Computed values

CoMn₂Ni (space group No. 123); PET-OMat-S (machine-learned potential) (remark: without LO-TO splitting); top zone-centre optical mode 264 cm^-1
TiSe₂ (titanium diselenide), free-standing 2D crystal, +1.5% biaxial strain in its plane; r²SCAN (remark: without LO-TO splitting); top zone-centre optical mode 301 cm^-1
C₅Ta₈ (space group No. 166); PET-MAD-S 1.6 (machine-learned potential) (remark: without LO-TO splitting); top zone-centre optical mode 680 cm^-1
In₂Sn (space group No. 225), on the lattice of Mg2Sn; GGA-PBEsol (remark: without LO-TO splitting); top zone-centre optical mode 143 cm^-1
Pb2HfTiO6 (space group R3m); SevenNet-0 (machine-learned potential) (remark: without LO-TO splitting); top zone-centre optical mode 773 cm^-1
CuAl3 (space group P4/mmm); EAM (force field) (remark: without LO-TO splitting); top zone-centre optical mode 289 cm^-1
anatase TiO2 (space group I41/amd), -0.75% uniaxial strain along [001]; PET-OMat-S (machine-learned potential) (remark: without LO-TO splitting); top zone-centre optical mode 602 cm^-1; vs measured: unstrained TiO2 (anatase, I41/amd): highest zone-centre phonon 639 cm⁻¹ (powder, Raman)
L12 Ni3Pt (space group Pm-3m); EAM (force field) (remark: without LO-TO splitting); top zone-centre optical mode 287 cm^-1
PbO (space group P4/nmm), on the lattice of SnO; r2SCAN+rVV10 (remark: without LO-TO splitting); top zone-centre optical mode 503 cm^-1
BiIn₃O₆ (space group No. 146); MACE-MPA-0 (machine-learned potential) (remark: without LO-TO splitting); top zone-centre optical mode 543 cm^-1
LiMgH2 (space group P4/mmm); MACE-MPA-0 (machine-learned potential) (remark: without LO-TO splitting); top zone-centre optical mode 1502 cm^-1
NbAs (niobium arsenide) (space group No. 109); GGA-PBE (remark: without LO-TO splitting); top zone-centre optical mode 261 cm^-1; vs measured: highest zone-centre phonon 268 cm⁻¹ (at room temperature, by Raman spectroscopy, on a single crystal)